Within PBEsol, rock-salt ScN (Fm-3m) is found to have a volume of 11.2 Å³/atom. Measurements on ScN (Fm-3m) find a volume of 10.94 Å³/atom (diffraction).
Within PBEsol, defect chalcopyrite CdAl2Se4 (I-4) (remark: without LO-TO splitting) is found to have a highest zone-center phonon of 371 cm-1.
Within PBEsol, ordered Sc0.5Ga0.5N (R-3m) is found to have a shear modulus (Hill average) of 105.9 GPa, a Young's modulus (Hill average) of 273.7 GPa, an elastic constant C11 of 429.8 GPa, an elastic constant C12 of 137.3 GPa and an elastic constant C13 of 103.2 GPa.
Within PBE, Nb (remark: doubtful) is found to have a density of states within about 0.4 eV of the Fermi level of 1.401 states/eV per atom.
Within PET-OMAD-S (machine-learned potential), Mo2CSi (P-6m2) is found to have a volume of 12.2 Å³/atom.
AgGaTe2 (I-42d) was studied in PBEsol+D3(BJ), where its electron effective mass equals 0.04 m_e.
CrW3 (Fm-3m) was studied in PET-OMAD-S (machine-learned potential), where its transverse speed of sound in a polycrystal equals 2.494 km/s and its elastic Debye temperature equals 340.0 K.
Within EAM (force field), D022 TiAl3 (I4/mmm) (+0.8% uniaxial strain along [001]) (remark: doubtful: it relaxed to a cell whose proportions differ from the given one's by over 8%; without LO-TO splitting) is found to have a highest zone-center phonon of 381 cm-1.
zinc-blende BP (-1% uniaxial strain along [111]) was studied in GW (G0W0@PBE), where its calculated smallest direct gap equals 4.209 eV. Experimentally, BP (F-43m) has a smallest direct gap of 4.25 eV (film, photo- and electroreflectance).
Within r²SCAN, β-LiAl (Fd-3m) is found to have a resistivity at 300 K of 39.3 μΩ cm. Measurements on it find a resistivity of 21 μΩ cm (295 K).
Within PET-OMAD-S (machine-learned potential), TaNbC2 (P4/mmm) is found to have a transverse speed of sound in a polycrystal of 3.554 km/s and an elastic Debye temperature of 531.0 K.
Li5Cd2 (R-3m) was studied in LDA, where its density of states within about 0.2 eV of the Fermi level equals 0.419 states/eV per atom.